Computed values

Q: What does SevenNet-l3i5 (machine-learned potential) give for β-NaS (P63/mmc) (at 2 GPa)?
A: The volume per atom is 21.0 Å3/atom.
Measurements on NaS (R-3m) at ambient pressure find a volume of 26.23 Å³/atom (diffraction).